| Crystal | Space group | Case | Functional | Remark | Result | observed |
|---|---|---|---|---|---|---|
| NaMo2O4 | I4_1/amd, tetragonal | - | PBE | doubtful: it includes the strain energy of another functional's geometry | formation energy -1.52 eV per atom | - |
| Sn2SiGeO8 | Pmmm, orthorhombic | (001) plane strained biaxially by -0.5% | PBE+D3(BJ) | - | calculated direct band gap 1.195 eV | - |
| FeMoSi2 | P2_1, monoclinic | - | PBEsol | - | lattice parameter a 4.653 Å; lattice parameter b 4.622 Å; c-axis lattice parameter 4.682 Å; mass density 6.861 g/cm^3; avg. NN distance rNN 2.330 Å; conventional-cell β 91.16 deg | - |
| HfZr5N6 | P-6m2, hexagonal | (11-20) plane strained biaxially by -1.2% | PET-OMat-S (machine-learned potential) | - | strain energy 5.847 meV atom⁻¹; mean biaxial stress (tension positive) -6.348 GPa | - |
| ZrW4N5 | I4/m, tetragonal | - | r2SCAN | - | cell volume per atom 10.8 Å^3/atom | - |
| Cd3MnTe4 | Pmm2 | +3% biaxial strain in the (001) plane | B3LYP | - | maximum local spin moment 4.443 μ_B | - |
| tausonite (SrTiO3) | - | +3% [001] uniaxial strain | r2SCAN+D3(BJ) | - | calculated direct band gap 2.591 eV | unstrained SrTiO3 (cubic perovskite, Pm-3m): smallest direct gap 3.75 eV |
| greenockite (CdS) | - | (10-10) plane strained biaxially by +2% | vdW-DF-cx | - | cell volume per atom 25.7 Å^3/atom | unstrained CdS (P63mc): volume 25.12 Å³/atom (diffraction) |
| Li4TiO4 | Cmcm, orthorhombic | [001], [010] shear strain component = +6.75% | WC | - | calculated bandgap 4.60 eV | - |
| rutile HfO2 | - | - | LDA | - | compression modulus 243 GPa | HfO2 (PbCl2 type, Pnma): bulk modulus 340 GPa |
| In3P2As | I-4m2, tetragonal | - | PET-OMat-S (machine-learned potential) | - | lowest ω_opt(Γ) (< 0 if imaginary) 55.67 cm^-1 | - |
| TaNbC2 | Imm2 | - | PBEsol | - | cell volume per atom 11.3 Å^3/atom | - |